{"formula": "orthorhombic Li4Hf2TaV", "sg": "Pmm2, #25", "case": "(2,2) superlattice", "xc": "PET-OMAD-S (machine-learned potential)", "average volume per atom [A^3/atom]": 17.8}
{"formula": "orthorhombic ordered Ta0.5Nb0.5O2F", "sg": "Pmmm, #47", "case": "(3,3) superlattice", "xc": "GGA-PBEsol", "average volume per atom [A^3/atom]": 15.1}
{"formula": "ZrSe2", "sg": "P-3m1", "xc": "GFN1-xTB (tight binding)", "remark": "doubtful: it relaxed to a cell whose proportions differ from the given one's by over 8%", "average volume per atom [A^3/atom]": 24.4}
{"formula": "tetragonal ordered Cd0.5Hg0.5O", "sg": "P4/nmm, #129", "case": "(2,2) superlattice", "xc": "PET-OMat-S (machine-learned potential)", "average volume per atom [A^3/atom]": 14.4, "experiment": "Cd0.5Hg0.5O (C2/m): volume = 15.04 Å³/atom (diffraction)"}